MgRuSnZr (F4̄3m)
functional: SevenNet-l3i5 (machine-learned potential)
formation energy per atom: -0.18 eV/atom

C₈Si₇Sn (R3m), +3% equibiaxial strain in (0001)
functional: GFN1-xTB (tight binding)
effective mass of electrons: 0.77 m_0

Hf₂O₈SiW (I4̄m2)
functional: DFT (PBE)
volume: 12.1 A^3/atom

alpha-MgNa₂Pb
functional: DFT (r2SCAN)
formation energy per atom: -0.25 eV/atom

zirconium silicate (P4/nbm), applied [100]–[001] shear of +3%
functional: DFT (r2SCAN)
remark: doubtful
effective mass of electrons: 2.07 m_0

CoCu (C2/m), [100] axis strained uniaxially by -0.8%
functional: MEAM (force field)
volume: 11.6 A^3/atom

TlI-type tin monosulfide
functional: WC
remark: doubtful: the gap is so narrow that the bands may be crossed or inverted
calculated minimum direct band gap: 0.838 eV
expt.: SnS (orthorhombic, Pnma): smallest direct gap 1.3 eV (approximate)

Co₃NiSi₈ (C2/m), -1% equibiaxial strain in (001)
functional: DFT (PBEsol)
mean density of states in a window of roughly ±0.4 eV centred on EF: 0.261 states/eV per atom
elastic strain energy: 2.255 meV/atom
mean in-plane normal stress in the tension-positive convention: -2.748 GPa

MgO (P63/mmc)
functional: DFT (PBEsol)
remark: doubtful
lattice constant c: 7.691 Å

CeLi₂P₂ (P4/nmm)
functional: MACE-MPA-0 (machine-learned potential)
lowest zone-center optical phonon frequency (negative if imaginary): 81.07 cm-1

GeSi (R3m)
functional: MACE-MPA-0 (machine-learned potential)
volume: 21.8 A^3/atom

SeTeZn₂ (P4̄m2)
functional: PET-OMat-S (machine-learned potential)
formation energy per atom: -0.57 eV/atom

K2ClBr (R-3m)
functional: DFT (PBE)
calculated minimum direct band gap: 4.470 eV

NaCl-type praseodymium arsenide
functional: MACE-MPA-0 (machine-learned potential)
volume: 28.3 A^3/atom
expt.: volume 26.96 Å³/atom (diffraction)

lanthanum diantimonide (Cmce), -2.4% equibiaxial strain in (001)
functional: DFT (PBEsol)
remark: doubtful
mean density of states in a window of roughly ±0.4 eV centred on EF: 0.346 states/eV per atom
elastic strain energy: 11.54 meV/atom

In3PAs2 (P3m1), -1.5% biaxial strain in the (0001) plane
functional: DFT (PBE)
elastic strain energy: 5.176 meV/atom
mean in-plane normal stress in the tension-positive convention: -1.795 GPa

CoCuP₂Y (I4̄m2), [001] axis strained uniaxially by -1.5%
functional: CHGNet 0.3.0 (machine-learned potential)
volume: 14.5 A^3/atom

B₁₂C₂Ga (R3̄m)
functional: DFT (PBEsol)
volume: 7.8 A^3/atom

GaSbCl3I3 (P3)
functional: PBE+D3(BJ)
formation energy per atom: -0.86 eV/atom

Sn2ScTaO6 (Fm-3m), at 5 GPa
functional: DFT (r2SCAN)
directional harmonic mean hole mass ⟨1/mh*⟩⁻¹: 0.397 m_0

NdO₅PbV₂ (P4/mmm)
functional: DFT (PBEsol)
formation energy per atom: -2.29 eV/atom

Al₃GaIn₂P₆ (P4̄m2), -1% equibiaxial strain in (110)
functional: DFT (PBE)
remark: doubtful
effective mass of electrons: 0.35 m_0

B2 GaNi (Pm3̄m), -2% equibiaxial strain in (110)
functional: revTPSS
volume: 11.5 A^3/atom
expt.: unstrained GaNi (Pm-3m): volume 12.02 Å³/atom (diffraction)

LiHS (Pmc21)
functional: DFT (PBEsol)
longest H–neighbour distance in the first coordination sphere: 1.359 Å